Calculated properties

Calculations on full-Heusler Co2SnZr with DFT-PBEsol yield a ρ of 9.130 g cm⁻³, a mean nearest-neighbor separation of 2.685 angstrom, an a-axis lattice constant of 6.201 angstrom and a Zr-site bond length averaged over the 8 nearest neighbours of 2.685 angstrom. In experiments on Co2SnZr (Fm-3m), the density is 8.99 g/cm³ (AlCu2Mn type, X-ray density) and a = 6.246 Å (polycrystal, powder XRD).
Calculations on SnTe2 in P-3m1 with r2SCAN+D3(BJ) yield a ρ of 6.747 g cm⁻³, a mean nearest-neighbor separation of 3.020 angstrom, an a-axis lattice constant of 4.279 angstrom, a cell length c of 5.804 angstrom and a Te-site bond length averaged over the 3 nearest neighbours of 3.020 angstrom.